DFT results

Experimentally, CaSnO3 (Pnma) at ambient pressure has a band gap of 4.6 eV (powder, diffuse reflectance). Calculations on cubic perovskite CaSnO3 [Pm-3m, No. 221] (pressurized to 1.5 GPa) with HSEsol yield a calculated electronic band gap of 3.5 eV.
With DFT (PBE), we obtain for Pb2SSe [Pmm2] (+0.5% uniaxial strain along [010]) an a-axis lattice constant of 4.320 angstrom, a b-axis lattice constant of 6.145 angstrom, a c of 4.354 angstrom, a crystal density of 7.549 g/cc, an average distance from each atom to its closest neighbor of 2.979 angstrom and a min. S–1NN distance of 2.920 angstrom.